First-principles data

| Crystal | Symmetry | System | Theory | Remark | Result | measured |
|---|---|---|---|---|---|---|
| TlAlPAs | Cm | on the lattice of InAlPAs | evGW@r2SCAN | - | calculated band gap 1.14 eV | - |
| tetragonal Al4GaN2P3 | I-4m2 | +1.6% (001) biaxial strain | PBEsol | without LO-TO splitting | top optical phonon 563 cm-1 | - |
| trigonal ordered HgSe0.5Te0.5 | P3m1 | +1.5% strain applied along the [1-100] axis | PET-OMAD-S (machine-learned potential) | without LO-TO splitting | top optical phonon 168 cm-1 | - |
| orthorhombic ordered W0.5Mo0.5Pt | Cmmm | - | HSE12 | - | calculated band gap 0.00 eV | - |
| monoclinic ordered In0.5Ga0.5S0.25Se0.75 | Pm | -2% (001) biaxial strain | PET-OMat-S+D3(BJ) (machine-learned potential) | without LO-TO splitting | top optical phonon 299 cm-1 | - |
| NbO | Pm-3m | +3% biaxial strain in the (110) plane | r2SCAN | - | volume 13.0 Å³/atom | unstrained NbO (Pm-3m): volume 12.44 Å³/atom (diffraction) |
| Cd2SSe | R3m | - | r2SCAN | - | lattice constant a 4.248 Å; lattice constant c 20.84 Å; density 5.138 g/cm³; mean distance to the nearest neighbour 2.575 Å; shortest distance from S to its first shell of neighbours 2.546 Å; longest distance from S to its first shell of neighbours 2.575 Å | - |
| D022 Al3V | - | - | MACE-MPA-0 (machine-learned potential) | - | volume 14.2 Å³/atom | - |
| trigonal GaIn2Na3O6 | P-31m | -1% strain applied along the [0001] axis | DD-PBE0 | - | calculated smallest direct gap 4.999 eV | - |
| orthorhombic O4RhW | Cmmm | - | PBEsol | - | density 9.009 g/cm³; mean distance to the nearest neighbour 1.952 Å; lattice constant a 6.511 Å; lattice constant b 6.676 Å; lattice constant c 2.974 Å; mean distance from the Rh site to its 6 nearest neighbours 2.010 Å | - |
| trigonal Se6TaTiZr | P3m1 | - | rVV10 | - | volume 23.7 Å³/atom | - |
| orthorhombic NO2PbSb | Ima2 | - | LDA | - | lowest optical phonon at the zone centre (negative if imaginary) -111.5 cm⁻¹ | - |